Computed values

formula, space group, case, method, remark, result, expt.
tetragonal HfTe, I4_1md, -, LDA, without LO-TO splitting, top zone-centre optical mode 191 cm^-1, -
Y2ScAlN4, R3m, -, PET-OMAD-S (machine-learned potential), -, stiffness matrix element C44 118.6 GPa; VRH Poisson's ratio 0.244; polycrystalline longitudinal sound velocity 7.992 km s⁻¹; shear sound speed (polycrystalline) 4.651 km s⁻¹; Debye characteristic temperature from elastic data 671.5 K, -
BaCd2O3, P-3m1, -, MACE-MPA-0 (machine-learned potential), -, lowest zone-center optical phonon frequency (negative if imaginary) 60.27 cm^-1, -
Ba3ZnO, Pm-3m, -, HSE06, -, lowest zone-center optical phonon frequency (negative if imaginary) 32.84 cm^-1, -
zinc-blende CdTe, F-43m, uniaxial strain ε = +1.6% along [110], bond-order (force field), -, average volume per atom 34 Å3/atom, unstrained CdTe (F-43m): volume = 34.01 Å³/atom (diffraction)
monoclinic Nb3Si5As, C2, -, PET-OMat-S (machine-learned potential), -, heat of formation -0.5 eV per atom, -
ZrMo2SiC4, P3m1, +1% biaxial strain in the (10-10) plane, PET-OMat-S (machine-learned potential), -, average volume per atom 13 Å3/atom, -
Ca4Nb2S9, P63/m, -, PBEsol, -, average volume per atom 24 Å3/atom, -